Simulation summary

## Y₂Zr₂O₇ in Fd-3m
an optimally tuned hybrid (PBE-based) results
tuned share of exact exchange at short range: 26.0 %
spread of the Wannier function that it's tuned on: 1.16 Å²

## cubic PbHfO₃
HSE06 results
volume: 14.1 Å³/atom
measured: PbHfO3 (Pbam): volume = 14.12 Å³/atom (diffraction)

## Sc₃CoC₄ in Immm
r²SCAN results
surface energy of the lowest termination of the easiest face: 1.96 J/m²
work function of the lowest termination of the easiest face: 1.99 eV

## NaAlP2S6 in Fdd2
G₀W₀@r2SCAN, before the exciton results
theoretical band gap by G0W0, before the exciton: 4.52 eV

## PbNb6Te8 in P-3
r2SCAN+rVV10 results
remark: with most of the surface rearranged
elongation of the equilibrium shape: 1.15
flatness of the equilibrium shape: 1
share of the equilibrium shape on its main form of face: 44 %
mean surface energy of the equilibrium shape: 0.81 J/m²
formation energy of a 5 nm particle: -0.350 eV per atom
sphericity of the equilibrium shape: 0.93

## YSc₃O₆ in Ia-3
r²SCAN results
bulk modulus: 175 GPa

## NaSbTe₂ in R-3m
r2SCAN+rVV10 results
shear modulus: 20 GPa
Young's modulus: 51 GPa

## Ag₆SbF₁₂ in R-3
r2SCAN+rVV10 results
remark: the magnetic order is undecided
largest atomic moment: 0.11 μB
magnetisation: 0.04 T
size of the spin polarisation at Fermi level: 91 %

## Co₅Ni₄(301) slab in I4/mmm
RPBE results
adsorption energy of H by RPBE: -0.39 eV

## Mg2SeS in P-4m2
r2SCAN+rVV10 results
elongation of the equilibrium shape: 1
flatness of the equilibrium shape: 1.01
share of the equilibrium shape on its main form of face: 67 %
mean surface energy of the equilibrium shape: 0.689 J/m²
formation energy of a 5 nm particle: -1.400 eV per atom
sphericity of the equilibrium shape: 0.90

## Ni₃₄Mn₃O₄₀ in I4/mmm
r2SCAN+U results
density: 6.40 g/cm³
energy above competing phases: 7 meV/atom

## Nb₇Ga in Im-3m
r²SCAN results
volume: 17.6 Å³/atom